DFT results

formula & space group & system & theory & remark & result & measured \\
\hline
B3 OZn & - & (111) in-plane biaxial strain of +3% & r2SCAN & - & conduction-band effective mass 0.17 m₀ & unstrained OZn (hexagonal, P63mc): electron mass 0.27 m_e (300 K) \\
AsInS$_4$ & - & 2D sheet, in-plane ε$_{xx}$ = ε$_{yy}$ = +4% & PBE & doubtful: the average over energy may be far from the value at the Fermi level itself, and can even change the other way & near-Fermi-level density of states (DOS, window half-width ≈ 0.2 eV) 0.428 states/eV per atom & - \\
GeSi13 & R3m & -1% biaxial strain in the (0001) plane & PET-OMAD-S (machine-learned potential) & - & strain energy 2.459 meV atom⁻¹; mean in-plane stress (negative in compression) -1.964 GPa & - \\
CdMgTe$_2$ & I$\bar{4}$2d & under uniaxial strain of +3% in the [001] direction & PBEsol & - & mean ε$_{trans}$ -1.204 % & - \\
AgMnP & P$\bar{6}$2m & - & PBEsol & - & magnetic moment per atom 1.18 μB/atom & - \\
CNNb$_2$ & P4/nmm & uniaxially strained by -2.4% along [001], zero transverse strain & PBE & doubtful & strain energy 14.24 meV atom⁻¹ & - \\
YGa2AlN4 & Pm & - & HSE06@PBE & - & theoretical electronic band gap 2.54 eV & - \\
C$_5$Si$_3$Sn$_2$ & Cm & uniaxially strained by +2.4% along [010], zero transverse strain & MACE-MPA-0 (machine-learned potential) & - & strain energy 7.304 meV atom⁻¹; uniaxial stress (+ tensile, − compressive) 7.537 GPa & - \\
GaIn$_3$N$_6$Sc$_2$ & Cm & (001) in-plane biaxial strain of +1.2% & PBEsol & doubtful & hole eff. mass (directional harmonic avg.) 0.752 m₀ & - \\
RuNi & R-3m & -1.6% biaxial strain in the (0001) plane & PBE & - & near-Fermi-level density of states (DOS, window half-width ≈ 0.2 eV) 1.356 states/eV per atom; Fermi-surface average of v$_F$ 3.558 10⁵ m/s; strain energy 12.19 meV atom⁻¹; mean in-plane stress (negative in compression) -9.781 GPa & - \\
GaTa & Cmmm & under uniaxial strain of -3% in the [010] direction & LDA & - & volume per atom 15.7 A^3/atom & - \\
CdSeTeZn & Pmm2 & uniaxially strained by +2% along [010], zero transverse strain & PBE+D4 & - & hole eff. mass (directional harmonic avg.) 0.148 m₀; strain energy 2.798 meV atom⁻¹; uniaxial stress (+ tensile, − compressive) 1.530 GPa & - \\
NASICON-type CaO$_{24}$P$_6$Ti$_4$ & - & under uniaxial strain of +2.25% in the [0001] direction & PET-OMAD-S (machine-learned potential) & - & volume per atom 13.0 A^3/atom & - \\
Hf3SnO8 & P-43m & - & PBE & without LO-TO splitting & highest-frequency Γ mode without LO–TO splitting 695 cm-1 & - \\
As$_2$W & I4/mmm & - & MACE-MPA-0 (machine-learned potential) & - & bulk elastic modulus 141 GPa & - \\
La$_3$O$_8$Re & Cmcm & under uniaxial strain of +0.5% in the [100] direction & MACE-MPA-0+D3(BJ) (machine-learned potential) & - & volume per atom 14.1 A^3/atom & unstrained La3O8Re (P21/m): volume 13.90 Å³/atom (diffraction) \\